crystal  space group  case  method  result  measured
NaCaSbO4  Pbcn  (110) surface  r2SCAN  γ_surf 0.8 J/m2  -
Ni2CuAl  P4/mmm  -  r2SCAN  ΔHf -0.4 eV/atom  Ni2CuAl (alloy, Pm-3m): formation enthalpy -155.6 kJ/mol, or -0.4032 eV/atom (high-temperature direct reaction calorimetry)
ZrIrHg  Cmcm  (110) surface  LDA  electron work function 4.4 eV  -
hexagonal Li6MgTe4  P63mc  -  r2SCAN  ΔHf -1.1 eV/atom  -
LiGd2SiB3O10  P21  -  PBEsol, at the ground state's structure  estimated energy separation from the Ce³⁺ 5d state to the conduction band minimum 1.06 eV  -
orthorhombic NaSr4SiS4  Ccce  -  r2SCAN  net magnetic moment μ 0.0 Bohr magnetons per atom  -
tetragonal Ga2Te3  P42/mnm  -  r2SCAN+rVV10  atomic volume 32 Å^3/atom  -
tetragonal Hf2MnCo5B2  P4/mbm  -  r2SCAN  ΔHf -0.5 eV/atom  -
Ba7I2F12  I4/mmm  -  DD-r2SCANH with spin-orbit coupling  lowest direct band-to-band transition energy minus band gap in DD-r2SCANH 0.00 eV  -
(001) orthorhombic HfGeSi surface  Cmcm  -  r2SCAN  electron work function 4.2 eV  -
tetragonal La15AgO24  I4/m  -  the study of doping limits (r2SCAN, against HSE06's band edges)  p-type Fermi level limit above Ev 0.84 eV; n-type pinning energy below the CBM 0.24 eV; lower of the two doping limits, each measured into the gap from its band edge 0.24 eV  -
AcN2  C2/c  -  r2SCAN  ΔHf -0.9 eV/atom  -
cubic ordered LuSb0.25As0.75  Pm-3m  -  r2SCAN+rVV10  ΔHf -1.5 eV/atom  -
Li10SrLa4Al4SiO20  Cm  -  PBEsol ΔSCF, scaled to measurement  estimated position of the lowest-energy 4f–5d absorption of trivalent cerium 3.22 eV  -
cubic Lu3Sb5O12  I-43m  -  HSE06  computed band gap 4.2 eV  -
Y4N2SF2  R-3m  -  r2SCAN  K0 125 GPa  -
LiBe2InTe4  I-42m  interstitial H  the study of a defect (r2SCAN+rVV10, against HSE06's band edges)  defect formation energy at mid-gap under the most favorable growth conditions 1.80 eV  -
tetragonal Sc2IF5  P4/mmm  -  r2SCAN  net magnetic moment μ 0.0 Bohr magnetons per atom  -
orthorhombic SiC2  Pna21  -  r2SCAN  ΔHf 0.2 eV/atom  -
(101) orthorhombic NaPd3Si2 surface  Imma  -  r2SCAN  γ_surf 1.2 J/m2  -
tetragonal BaPd4Si4  I4/m  -  r2SCAN  net magnetic moment μ 0.0 Bohr magnetons per atom  -
orthorhombic Cs3Li2CuTe3  Cmme  -  r2SCAN+rVV10  K0 19 GPa  -
(001) monoclinic LuMo(PO4)3 surface  P21/c  -  r2SCAN  γ_surf 0.6 J/m2  -
cubic La2Ir2O  Fd-3m  -  r2SCAN  ΔHf -1.6 eV/atom  -